DFT-PBEsol predicts that In5P4Sb [Imm2] has a volume of 27.0 Å³ per atom.
SevenNet-0 (machine-learned potential) gives F₆KNaSn [P312] a volume of 18.2 Å³ per atom. Experimentally, F6KNaSn (Pna21) has a volume of 15.98 Å³/atom (diffraction).
DFT-PBEsol predicts that La₂NiP₂ [I4/mmm] (+3% biaxial strain in the (100) plane) has a volume of 24.7 Å³ per atom.
B3PW91 predicts that Al₂As₅Ga₄Sb [P3m1] has a volume of 24.1 Å³ per atom.
PBEsol+D3 predicts that As₂In₇P₂Sb₃ [R3m] has a volume of 29.8 Å³ per atom.
PET-MAD-S 1.6 (machine-learned potential) predicts that CaIn₄La [Imm2] (-3% uniaxial strain along [100]) has a volume of 27.0 Å³ per atom.
optB88-vdW gives InS [R-3m] a volume of 27.1 Å³ per atom. Experimentally, InS (Pnnm) has a volume of 23.29 Å³/atom (diffraction).
PET-MAD-S 1.6 (machine-learned potential) predicts that I₃InNa₂ [Immm] has a volume of 36.1 Å³ per atom.
rVV10 predicts that BF₄H₃O [P1̄] (at 1.5 GPa) has a volume of 8.5 Å³ per atom. When BF4H3O (P-1) at ambient pressure is measured, the volume is 9.84 Å³/atom (diffraction).
DFT-PBEsol predicts that BaSn₂SrTe₄ [P2/m] has a volume of 35.3 Å³ per atom.
DFT-PBEsol gives NaInSe2 [I-42d] a volume of 30.0 Å³ per atom. In the lab, NaInSe2 (R-3m) shows a volume of 23.79 Å³/atom (diffraction).
MS-B86bl predicts that Ag₂BC₂ [I4/mmm] has a volume of 13.1 Å³ per atom.
PET-OMat-S+D3(BJ) (machine-learned potential) gives Y2S2BrI [Pmm2] a volume of 30.9 Å³ per atom.
r2SCAN+D3(BJ) predicts that GaInSe₂Te [Cm] (-0.75% biaxial strain in the (001) plane) has a volume of 27.6 Å³ per atom.
DFT-r2SCAN gives anti-ReO3 Cu₃N (+0.75% biaxial strain in the (001) plane) a volume of 13.7 Å³ per atom. When unstrained Cu3N (Pm-3m) is measured, the volume is 13.87 Å³/atom (diffraction).
r2SCAN+SOC gives Mo₂NbTi [Imm2] a volume of 16.3 Å³ per atom.
DFT-PBEsol predicts that AlAsO₄ [Cmcm] has a volume of 10.6 Å³ per atom. In the lab, AlAsO4 (P3121) shows a volume of 13.66 Å³/atom (diffraction).
MACE-MPA-0 (machine-learned potential) gives Al₃Cu₂PdZr₃ [P6̄2m] a volume of 17.2 Å³ per atom.
SevenNet-0 (machine-learned potential) gives CsF₆KPb [P3m1] (-2% biaxial strain in the (0001) plane) a volume of 19.4 Å³ per atom.
DFT-PBEsol predicts that AgCu₈ [I4/mmm] has a volume of 12.0 Å³ per atom.
DFT-HSE06 gives perovskite AlCTi₃ a volume of 14.3 Å³ per atom.
HISS predicts that La2NiCuC [P4/mmm] has a volume of 20.6 Å³ per atom.
DFT-r2SCAN gives AlIn₄Sb₅ [I4̄m2] a volume of 34.0 Å³ per atom.
PET-OMat-S (machine-learned potential) gives CdPbSe₂Te₂Zn₂ [Cm] (remark: doubtful: this method may have relaxed the cell to another structure than the given one) a volume of 30.5 Å³ per atom.
DFT-r2SCAN predicts that AlAs₅GaIn₂Sb [Cm] has a volume of 26.8 Å³ per atom.
MACE-MPA-0 (machine-learned potential) predicts that FeRuSnZr [F4̄3m] has a volume of 16.2 Å³ per atom.
DFT-HSE06 gives Ag₃AuP₂Sb₂Sr₄ [Imm2] a volume of 26.1 Å³ per atom.
LAK gives SrNi2In3 [P6/mmm] a volume of 22.4 Å³ per atom.
PET-OMat-S (machine-learned potential) gives Al₃AsGaN₃ [Cm] a volume of 13.4 Å³ per atom.
PET-OMat-S (machine-learned potential) predicts that IrMoTiV [F4̄3m] has a volume of 14.6 Å³ per atom.
MACE-MPA-0 (machine-learned potential) gives CaLaPrZn [I4/mmm] a volume of 33.1 Å³ per atom.
AM05 gives β-O₂Pt a volume of 10.8 Å³ per atom.